trigonal Sr2H3Br [P-3m1, No. 164]
functional: r2SCAN+D3(BJ)
static relative permittivity: 10

rhombohedral Zn2Mg2SeTe3 [R3m, No. 160], constrained to the Cd2Mg2SeTe3 lattice
functional: DFT-PBEsol
remark: doubtful
static relative permittivity: 11

orthorhombic La3LuSe4F4 [Imm2, No. 44]
functional: PET-MAD-S 1.6 (machine-learned potential)
arithmetic mean of the Voigt and Reuss shear moduli: 15.76 GPa
Young's modulus E in the Hill approximation: 42.24 GPa
largest normal-mode wavenumber at the simulation cell's Brillouin-zone center: 423.0 cm^-1
ΔE_mix vs. Cmcm LuSeF and Cmcm LaSeF: 25.79 meV per atom
Poisson's ratio from the Hill-averaged bulk and shear moduli: 0.340
polycrystalline longitudinal sound velocity: 3.464 km/s

orthorhombic WRu2Cu [Cmcm, No. 63]
functional: MACE-MPA-0 (machine-learned potential)
arithmetic mean of the Voigt and Reuss shear moduli: 74.82 GPa
Young's modulus E in the Hill approximation: 206.3 GPa
Poisson's ratio from the Hill-averaged bulk and shear moduli: 0.379
polycrystalline longitudinal sound velocity: 5.327 km/s
transverse wave speed c_T in a polycrystalline solid: 2.353 km/s
Debye temperature derived from elastic moduli: 329.6 K

orthorhombic Ag2In [Cmcm, No. 63], under biaxial strain of -0.75% in the (001) plane
functional: WC
density of electronic states g(E) within roughly 0.2 eV on either side of the Fermi level: 0.281 states/eV per atom

MgTeSe4 [P2/c]
functional: LAK
remark: doubtful: it includes the strain energy of another functional's geometry
ΔE_f: -0.2 eV per atom

orthorhombic BN [Fmm2, No. 42]
functional: DFT-HSE06
calculated minimum direct band gap: 5.920 eV
measured: BN (hexagonal (layered), P63/mmc): smallest direct gap = 6.42 eV (film, 300 K, photocurrent excitation spectroscopy)

orthorhombic BiMoN3 [Pmc21, No. 26]
functional: r2SCANh
calculated minimum direct band gap: 1.745 eV

monoclinic Sr2Sn3O8 [C2/m, No. 12]
functional: DFT-HSE06
reciprocal of the direction-averaged inverse hole effective mass: 3.905 mₑ
arithmetic mean of the Voigt and Reuss shear moduli: 47.96 GPa
Young's modulus E in the Hill approximation: 126.3 GPa
largest normal-mode wavenumber at the simulation cell's Brillouin-zone center: 629.0 cm^-1
Poisson's ratio from the Hill-averaged bulk and shear moduli: 0.317
polycrystalline longitudinal sound velocity: 5.620 km/s

TiW5Si4 [P4/mmm]
functional: HSEsol
density of electronic states g(E) within roughly 0.2 eV on either side of the Fermi level: 0.560 states/eV per atom

tetragonal LaYP2 [P4/mmm, No. 123]
functional: mBEEF
volume: 25 A^3/atom

rhombohedral Ba3Zn3AsP2H3 [R3, No. 146]
functional: PBE0
calculated band gap: 2.7 eV

beta-InSe, uniaxially strained by +2% along [1-100], zero transverse strain
functional: mBEEF
calculated band gap: 0.9 eV
measured: unstrained InSe (P63/mmc): band gap = 1.34 eV (single crystal, 17 K, optical absorption edge)

monoclinic SrZnP [C2/m, No. 12]
functional: DFT-HSE06
ΔE_f: -0.8 eV per atom

orthorhombic ordered Hf0.25Ti0.75N [Pmmm, No. 47]
functional: PBEsol+SOC
density of electronic states g(E) within roughly 0.2 eV on either side of the Fermi level: 0.390 states/eV per atom

monoclinic ordered Sn0.1Ge0.9 [Cm, No. 8]
functional: MACE-MPA-0 (machine-learned potential)
ΔE_f: 0.0 eV per atom

tetragonal Pt2Pd [I4/mmm, No. 139]
functional: DFT-PBEsol
ρ_ab (phonon-limited, 300 K): 8.928 uOhm cm
ρ_ph(300 K) along c: 9.029 uOhm cm
λ: 0.422
conduction-electron mean free path at 300 K: 6.064 nm

monoclinic InAlSTe [Pm, No. 6]
functional: DFT-HSE06
calculated band gap: 1.3 eV

Ga3SbN3As [P3m1]
functional: DFT-r2SCAN
ΔE_f: -0.1 eV per atom

ilmenite-type ZnSiO3 [R-3, No. 148], under uniaxial strain of -1.5% in the [1-100] direction
functional: DFT (LDA)
calculated minimum direct band gap: 4.140 eV

rhombohedral CuAl4InO8 [R3m, No. 160]
functional: HSEsol
bulk elastic modulus: 199 GPa

tetragonal SrRhGeSi2 [I4mm, No. 107]
functional: PET-OMat-S (machine-learned potential)
elastic stiffness c44: 44.91 GPa
Poisson's ratio from the Hill-averaged bulk and shear moduli: 0.342
polycrystalline longitudinal sound velocity: 4.806 km/s
transverse wave speed c_T in a polycrystalline solid: 2.357 km/s
Debye temperature derived from elastic moduli: 295.0 K

Hf3Te2 [I4/mmm]
functional: vdW-DF-C09
softest optical mode frequency at q = 0 (negative if unstable): 65.55 cm^-1

trigonal BaGe2 [P-3m1, No. 164]
functional: DFT-HSE06
remark: without LO-TO splitting
maximum zone-center phonon frequency (no LO-TO splitting): 220 cm^-1

orthorhombic Be2Cd3STe4 [Imm2, No. 44]
functional: DFT-r2SCAN
volume: 27 A^3/atom

tetragonal Nb4CN [I-4m2, No. 119]
functional: PET-OMAD-S (machine-learned potential)
volume: 14 A^3/atom

trigonal CsGaPH [P3m1, No. 156]
functional: DFT (LDA)
ΔE_f: -0.5 eV per atom

AlB2-type ScB2 [P6/mmm], -1.6% biaxial strain in the (0001) plane
functional: DFT-HSE06
volume: 10 A^3/atom
measured: unstrained ScB2 (P6/mmm): volume = 10.08 Å³/atom (diffraction)

rhombohedral SrCaBi2O6 [R3, No. 146], under biaxial strain of -0.75% in the (10-10) plane
functional: DFT-HSE06
volume: 15 A^3/atom

weberite-type La3TaO7 [Cmcm]
functional: PET-MAD-S 1.6+D3(BJ) (machine-learned potential)
volume: 15 A^3/atom

rhombohedral CaCdC2N4 [R-3m, No. 166], periodic 1/1 multilayer
functional: DFT-r2SCAN
crystallographic density D_x: 3.469 g/cm^3
⟨d_NN⟩: 1.527 angstrom
cell length a: 3.623 angstrom
c-axis lattice parameter: 29.38 angstrom
average bond length from Cd to its 6 closest atoms: 2.401 angstrom
average bond length from Ca to its 6 closest atoms: 2.441 angstrom

Be3ZnSe4 [P-43m]
functional: PET-OMAD-S (machine-learned potential)
volume: 18 A^3/atom